At the PET-OMAD-S (machine-learned potential) level, RbAg3Mg4Sb4 (I4mm) shows a volume of 30.2 Å³/atom.
According to PET-OMat-S (machine-learned potential), NiZrF6 (Fm-3m) (+1.5% equibiaxial strain in (001)) has a volume of 16.9 Å³/atom.
Measurements on Ag3AuTe2 (I4132) find a volume of 23.30 Å³/atom (diffraction). At the hybrid DFT (HSE06) level, Ag3AuTe2 (R32) shows a volume of 25.7 Å³/atom.
At the r2SCAN+D3(BJ)-ATM level, CuIn2AsTe2 (I-4m2) shows a volume of 29.3 Å³/atom.
At the AM05 level, zirconium dialuminide (P6/mmm) shows a volume of 17.7 Å³/atom.
According to DFT (r2SCAN), MgCu2SiS2Se2 (Fmm2) has a volume of 20.2 Å³/atom.
At the HSE12s level, TiGe (P21/m) shows a volume of 15.7 Å³/atom.
According to WC, YAg2Zn2 (I4/mmm) (-2.4% equibiaxial strain in (110)) has a volume of 18.2 Å³/atom.
At the SevenNet-l3i5 (machine-learned potential) level, CoBi2O6 (P-31m) (+2.4% uniaxial strain along [0001]) shows a volume of 13.6 Å³/atom.
At the SevenNet-0 (machine-learned potential) level, CuIn2 (Fm-3m) shows a volume of 22.1 Å³/atom.
At the DFT-LDA level, Pb3CdSe4 (C2/m) shows a volume of 25.8 Å³/atom.
According to PET-MAD-S 1.6 (machine-learned potential), BeCdO2 (Pmn21) has a volume of 10.2 Å³/atom.
At the EAM (force field) level, Ti8Mo2CoNi (I4/mmm) shows a volume of 16.1 Å³/atom.
Experiment gives Si (Fd-3m) a volume of 20.02 Å³/atom (diffraction). According to SevenNet-0 (machine-learned potential), bct silicon (I4/mmm) has a volume of 21.3 Å³/atom.
At the PET-MAD-S 1.6 (machine-learned potential) level, Cs2Li2Cd2Se3S (C2) shows a volume of 28.1 Å³/atom.
Experimentally, CuSbS2 (Pnma) has a volume of 20.70 Å³/atom (diffraction). According to MACE-MPA-0 (machine-learned potential), chalcostibite copper antimony disulfide has a volume of 21.4 Å³/atom.
Experiment gives PdCu (Pm-3m) a volume of 13.34 Å³/atom (diffraction). According to DFT (r2SCAN), beta-PdCu has a volume of 13.2 Å³/atom.
At the rev-vdW-DF2 level, Cu2In4SbPTe4 (C222) shows a volume of 30.6 Å³/atom.
At the MACE-MPA-0 (machine-learned potential) level, Ti3In (I4/mmm) shows a volume of 18.1 Å³/atom.
According to DFT (r2SCAN), Ti2TaRe3 (P3m1) has a volume of 15.4 Å³/atom.
According to SG4, WTiSi2C4 (P3m1) has a volume of 11.5 Å³/atom.
According to PET-OMat-S+D3(BJ) (machine-learned potential), In2Al2PAs3 (R3m) has a volume of 24.8 Å³/atom.
According to hybrid DFT (HSE06), Sc2PS (C2/m) has a volume of 18.1 Å³/atom.
According to HISS, In3GaSbPAs2 (Cm) has a volume of 27.3 Å³/atom.